DFT results

| crystal | symmetry | method | result | experiment |
|---|---|---|---|---|
| AgGaTe2 | I-42d | r2SCAN+rVV10 | volume 30.1 A^3/atom | volume = 29.51 Å³/atom (diffraction) |
| GdNi4P2 | P42/mnm | DFT-r2SCAN | formation energy -0.83 eV atom⁻¹ | - |
| perovskite praseodymium scandate | - | DFT-PBE | formation energy -3.43 eV atom⁻¹ | - |
| Li3Pd2Ag4Al3 | #139 | DFT-r2SCAN | shear modulus 39 GPa; Young's modulus 103 GPa | - |